Computed values

Within PBE0@PBE, the gallium phosphide (11-20) surface (R-3m) (7.8 Å thin film) is found to have a calculated E_g of 2.26 eV. Experimentally, bulk GaP (zincblende, F-43m) has a band gap of 2.25 eV (300 K). Within HSE06, the (11-20) surface of O3-NaCoO2 (R-3m) (8.7 Å film) is found to have an EA of 2.37 eV. An atomically thin sheet of Zr2Hf4Se7S5 was studied in PBE (remark: doubtful: it includes the strain energy of another functional's geometry), where its formation enthalpy equals -1.48 eV/atom. the Al2NiCo (001) surface (P2_1) (13.7 Å thin film) was studied in r2SCAN, where its density of states within about 0.2 eV of the Fermi energy equals 0.630 states/eV per atom. A neutral vacant As site (site 1 of 5) in ordered Ga0.8Al0.2As (Cm) (30-site supercell, all Δμ = 0 relative to the elemental phases) was studied in SevenNet-l3i5 (machine-learned potential), where its E_form equals 2.91 eV. ordered Bi2S1.5Te1.5 (Cm) was studied in RPBE+D3, where its hole effective mass m_h* harmonically averaged over directions equals 0.299 m0. Within PBEsol, Rb2Pb2Sn2O7 (P-3) is found to have a ρ of 5.567 g/cc, an average nearest-neighbour interatomic distance of 2.142 Å, an a-axis length of 6.121 Å, a lattice constant c of 8.594 Å and a mean Rb–neighbor distance (9 nearest neighbors) of 3.156 Å. ZrFe6Si3Ge3 (P3m1) was studied in PBEsol (remark: not the ground state), where its magnetic moment per atom equals 0.58 μ_B/atom. chalcopyrite silver gallium telluride was studied in PBEsol, where its bulk modulus equals 49 GPa. Measurements on AgGaTe2 (I-42d) find a bulk modulus of 41.21 GPa (powder). A neutral vacant Cl site in potassium chloride (supercell of 32 atoms) was studied in PBEsol, where its calculated widest gap in the density of states around E_F equals 4.140 eV and its calculated gap between the highest occupied and lowest unoccupied levels equals 0.100 eV. When undoped KCl (rocksalt, Fm-3m) is measured, the band gap is 8.4 eV. A (11-20)-oriented film of Ge3C (about 7 Å thick, with tin in place of the outermost germanium) was studied in PBEsol, where its EA equals 4.20 eV. Within HSE06, the Sn3SeTe2 (010) surface (C2/m) (13.1 Å thin film) is found to have a calculated minimum direct band gap of 0.905 eV.